According to r2SCAN+D3(BJ), orthorhombic tin selenide (SnSe2) (space group C222_1) (remark: doubtful: it relaxed to a cell whose proportions differ from the given one's by over 8%) has a volume of 33.6 Å³ per atom. In experiments on SnSe2 (P-3m1), the volume is 25.73 Å³/atom (diffraction).
At the HSE06 level, tetragonal intermetallic Y3Fe2Cd (space group P4/mmm) (remark: doubtful) shows a volume of 24.1 Å³ per atom.
According to r²SCAN, orthorhombic In6PSb5 (space group C222) (at 1.5 GPa) has a volume of 32.5 Å³ per atom.
At the r2SCAN-L level, monoclinic BiSbO4 (space group Cm) shows a volume of 15.1 Å³ per atom. As measured, BiSbO4 (C2/c) has a volume of 12.86 Å³/atom (293 K, diffraction).
According to PET-MAD-S 1.6 (machine-learned potential), cubic tungsten zinc oxide (W2ZnO4) (space group Fd-3m) (biaxial ε∥ = -2.25%, (111) plane) has a volume of 11.1 Å³ per atom.
At the HSE06 level, rhombohedral ordered Mg0.6Hg0.4Te (space group R3m) shows a volume of 34.4 Å³ per atom.
At the SevenNet-0 (machine-learned potential) level, rhombohedral YMg2SbO6 (space group R3) shows a volume of 12.1 Å³ per atom.
According to CHGNet 0.3.0 (machine-learned potential), trigonal intermetallic Ni2Ga2Sn (space group P-3m1) (biaxial ε∥ = -4.5%, (0001) plane) has a volume of 15.8 Å³ per atom.
According to PBEsol, tetragonal Ga2AlNAs2 (space group I-4m2) (at 2.5 GPa) has a volume of 17.9 Å³ per atom.
At the PBEsol level, orthorhombic strontium oxide (SrO2) (space group Immm) ([100] axis strained uniaxially by +1%) shows a volume of 15.0 Å³ per atom. In experiments on unstrained SrO2 (I4/mmm), the volume is 13.76 Å³/atom (diffraction).
According to GAM, monoclinic Cu2ZnGeSe3Te (space group Cm) has a volume of 25.5 Å³ per atom.
At the PET-MAD-S 1.6+D3(BJ) (machine-learned potential) level, cubic SrCl2 (biaxial ε∥ = -1.5%, (001) plane) shows a volume of 27.4 Å³ per atom. As measured, unstrained SrCl2 (Fm-3m) has a volume of 28.23 Å³/atom (diffraction).